DFT results

formula	symmetry	system	theory	remark	result	measured
cubic KTl₃Br₄	Pm3̄m	-	DFT-PBEsol	-	bulk elastic modulus 20 GPa	-
Al2BiSbO8	Immm	-	SOGGA11	-	longitudinal sound speed in the polycrystalline material 6.925 km/s; transverse wave speed c_T in a polycrystalline solid 4.064 km/s; Debye temperature from elastic wave velocities 604.2 K	-
tetragonal RbCuO	I4/mmm	-	DFT-PBEsol	-	calculated smallest valence-to-conduction band gap at the same k-point 1.148 eV	-
trigonal GeSi₂	P3̄m1	under 1 GPa	PET-OMat-S (machine-learned potential)	-	cell volume per atom 21.1 Å3/atom	-
triclinic Cd₂Hg₄Te₃SSe₂	P1	-	DFT-PBEsol	-	bulk elastic modulus 47 GPa	-
beta-HfMo2O8	C2/c	-1% biaxial strain in the (001) plane	DFT-HSE06	-	a 11.22 Å; b-axis lattice constant 7.934 Å; c-axis lattice parameter 7.455 Å; density ρ 5.856 g/cm³; avg. NN distance r_NN 1.814 Å; shortest Hf–neighbor distance in the first coordination shell 2.101 Å	HfMo2O8 (C2/c): a = 11.414, b = 7.91, c = 7.439 Å (powder X-ray diffraction, on the paper's own axes)
rhombohedral K₂InBiI₆	R3	-	DFT (LDA)	-	direction-averaged hole mass m_h (harmonic mean) 0.164 mₑ	-
Ag2Pd2Ni	P2/m	-	AM05+SOC	-	density of states within about 0.4 eV of the Fermi energy 0.964 states/eV per atom; largest local magnetic moment (spin contribution) 0.609 μ_B; maximum absolute local orbital moment 0.092 μ_B	-
rhombohedral ordered Mg₀.₄Cd₀.₂Zn₀.₄Se	R3m	-	rVV10	-	calculated bandgap energy 0.92 eV	-
monoclinic ordered In₀.₇₅Ga₀.₂₅As₀.₂₅P₀.₂₅Sb₀.₅	Cm	(001) in-plane biaxial strain of -1.5%, no out-of-plane cell relaxation	DFT-PBEsol	without LO-TO splitting	maximum zone-center phonon frequency (no LO-TO splitting) 343 cm-1	-
orthorhombic WRu	Cmmm	-	r2SCAN-L	-	cell volume per atom 15.0 Å3/atom	-
tetragonal BaO₂	-	[110] axis strained uniaxially by +1.5%	DFT-PBEsol	-	calculated bandgap energy 2.07 eV	-
trigonal CdZn₂Se₃	P3m1	under 1.5 GPa	QSGW	-	calculated bandgap energy 2.53 eV	-
orthorhombic Ta₂NbCo₆Ga₃	Immm	-	DFT-r2SCAN	-	average distance between Nb and its 8 nearest neighbours 2.567 Å	-
tetragonal ordered NaAl₀.₅Ga₀.₅Se₂	I4̄2m	-	DFT-PBEsol	-	G_VRH 15.02 GPa; VRH Young's modulus 38.90 GPa; max. Γ phonon freq. (computed cell) 364.6 cm-1; formation energy referenced to the I4/mcm phases of NaAlSe₂ and NaGaSe₂ 0.982 meV per atom; Poisson's ratio (Voigt–Reuss–Hill average) 0.295	-
rhombohedral CdZn₂In₂O₆	R3m	under 2.5 GPa	MACE-MPA-0 (machine-learned potential)	-	lowest optical-branch frequency at the BZ center (negative for an imaginary mode) 43.22 cm-1	-
rhombohedral SbGeSi₆	R3	-	PET-OMat-S (machine-learned potential)	-	lowest optical-branch frequency at the BZ center (negative for an imaginary mode) 79.20 cm-1	-
Ba2ZnF6	P-3m1	-1.5% uniaxial strain along [0001]	DFT-r2SCAN	without LO-TO splitting	maximum zone-center phonon frequency (no LO-TO splitting) 453 cm-1	-
orthorhombic ordered In₀.₅Al₀.₅S	I2₁2₁2₁	-	DFT-PBEsol	-	cell volume per atom 25.3 Å3/atom	-
L21 MnRh₂Al	-	-	DFT-HSE06	without LO-TO splitting	maximum zone-center phonon frequency (no LO-TO splitting) 289 cm-1	-
orthorhombic AuHg₂BSe₂S₂	Pmn2₁	-	DFT-r2SCAN	-	bulk elastic modulus 49 GPa	-
tetragonal KTaN₂	I4̄2d	-	DFT-r2SCAN	-	cell volume per atom 18.3 Å3/atom	-
RuAl	Pmmn	-	DFT-PBEsol	-	density ρ 7.753 g/cm³; avg. NN distance r_NN 2.591 Å; a 2.807 Å; b-axis lattice constant 3.656 Å; c-axis lattice parameter 5.345 Å; ⟨d⟩ from the Al site to its 12 NNs 2.691 Å	RuAl (CsCl type (B2), Pm-3m): density 7.87 g/cm³ (theoretical density)
monoclinic Sr₂Mg₃AsP₇	Cm	-	AK13	-	calculated bandgap energy 1.71 eV	-